Simulation summary

RPBE predicts that lead monotelluride(110) surface (space group Fm-3m, no. 225) (film 4.5 angstroms in thickness) has a calculated E_gap of 1.17 eV. When bulk PbTe (rock salt, Fm-3m) is measured, the band gap is 0.19 eV (4 K, earlier experiment).
WC gives MgHg2Te3 (space group I-4m2, no. 119) (remark: doubtful: the gap is so narrow that the bands may be crossed or inverted) a calculated E_gap of 0.06 eV.
HSE06@PBE gives ordered HfSn0.5Si0.5O4 (space group Pmm2, no. 25) a calculated E_gap of 5.18 eV.
HSE06+D3(BJ) predicts that ordered Sn0.5Si0.5O2 (space group Pmn2_1, no. 31) has a calculated E_gap of 3.49 eV.
HSE06@PBE gives SnSi2 (space group Imm2) a calculated E_gap of 0.79 eV.
HSE06@PBE gives InAl2As3 (space group I-4m2, no. 119) a calculated E_gap of 1.77 eV.
GGA-PBE predicts that NiAs-type molybdenum mononitride(10-10) surface (space group P6_3/mmc, no. 194) (film 10.0 angstroms in thickness) has a calculated E_gap of 0.00 eV. In experiments on bulk MoN (hexagonal, ordered, P63mc), the band gap is 0 eV (a metal, no gap).
WC predicts that alpha-cristobalite silicon(IV) oxide (space group P4_12_12, no. 92) has a calculated E_gap of 5.71 eV. As measured, SiO2 (hexagonal, P3121) has a band gap of 8.9 eV (direct).
GGA-PBE predicts that TiTaSi2(010) surface (space group Immm, no. 71) (film 9.1 angstroms in thickness) has a calculated E_gap of 0.00 eV.
PW91 predicts that AuAg9Bi2 (space group Cmmm) has a calculated E_gap of 0.00 eV.
GGA-PBEsol predicts that the (110) surface of SrZn2Ag (space group P4/mmm) (12.1 Å film) has a calculated E_gap of 0.00 eV.
HSEsol predicts that cubic potassium cadmium trifluoride (space group Pm-3m, no. 221) has a calculated E_gap of 4.94 eV.